DFT results

Q: What does GGA-PBEsol give for Hg2MgTe3 (#164)?
A: The atomic volume is 27 Å3/atom.

Q: What does PET-OMat-S (machine-learned potential) give for half-Heusler MgCuSb (-1.5% biaxial strain in the (001) plane)?
A: The atomic volume is 20 Å3/atom.
In the lab, unstrained MgCuSb (F-43m) shows a volume of 19.55 Å³/atom (diffraction).

Q: What does PET-OMat-S (machine-learned potential) give for In5GaP4Sb2 (Cm)?
A: The atomic volume is 29 Å3/atom.

Q: What does SevenNet-l3i5 (machine-learned potential) give for Sr2Ta2O7 (#36) (+0.75% uniaxial strain along [010])?
A: The atomic volume is 14 Å3/atom.
In the lab, unstrained Sr2Ta2O7 (Cmc21) shows a volume of 13.84 Å³/atom (diffraction).